Simulation summary

When MgAl2Te4 (space group I-4) is calculated with r2SCAN+rVV10, the volume is 32.2 Å³/atom.
When sodium fluoride (space group No. 84) is calculated with r2SCAN+rVV10, the volume is 13.6 Å³/atom. In the lab, NaF (Fm-3m) shows a volume of 12.44 Å³/atom (303 K, diffraction).
We ran DFT-r2SCAN on B2 Mg<sub>0.5</sub>Hg<sub>0.5</sub> and found that its volume is 20.5 Å³/atom. In experiments on it, the volume is 20.35 Å³/atom (diffraction).
When CaZn4Ga2Ge2 (space group P4/mmm) is calculated with DFT-r2SCAN, the volume is 17.8 Å³/atom.
When La<sub>2</sub>BaS<sub>4</sub> (space group No. 122) is calculated with r2SCAN+rVV10, the volume is 25.3 Å³/atom.
We ran r2SCAN+rVV10 on rhombohedral perovskite rubidium germanium iodide and found that its volume is 41.2 Å³/atom. As measured, RbGeI3 (Pm-3m) has a volume of 43.07 Å³/atom (diffraction).
We ran r2SCAN+rVV10 on Hf3Cl10 (space group C2/m) and found that its volume is 30.1 Å³/atom.
We ran DFT-r2SCAN on Gd2S3-type Sc2O3 (space group Pnma) and found that its volume is 10.3 Å³/atom. In experiments on Sc2O3 (Ia-3), the volume is 11.89 Å³/atom (296 K, diffraction).
We ran rev-vdW-DF2 on palladium(II) oxychloride (space group No. 141) and found that its volume is 20.0 Å³/atom.
When Ba<sub>2</sub>RbSbO (space group No. 123) is calculated with r2SCAN+rVV10, the volume is 31.4 Å³/atom.
We ran DFT-r2SCAN on GaNaCs<sub>2</sub>F<sub>6</sub> (space group No. 225) and found that its volume is 16.3 Å³/atom.
We ran DFT-r2SCAN on Nb2PtAl (space group F-43m) and found that its volume is 16.4 Å³/atom.
We ran DFT-r2SCAN on Ti<sub>2</sub>HoKO<sub>6</sub> (space group No. 31) and found that its volume is 11.4 Å³/atom.
When Mg<sub>5</sub>CaSb<sub>2</sub>As<sub>2</sub> (space group No. 164) is calculated with r2SCAN+rVV10, the volume is 24.5 Å³/atom.
We ran r2SCAN+rVV10 on CdHgSiTe<sub>4</sub> (space group No. 82) and found that its volume is 32.1 Å³/atom.
We ran r2SCAN+rVV10 on NaTe<sub>3</sub> (space group No. 63) and found that its volume is 32.6 Å³/atom.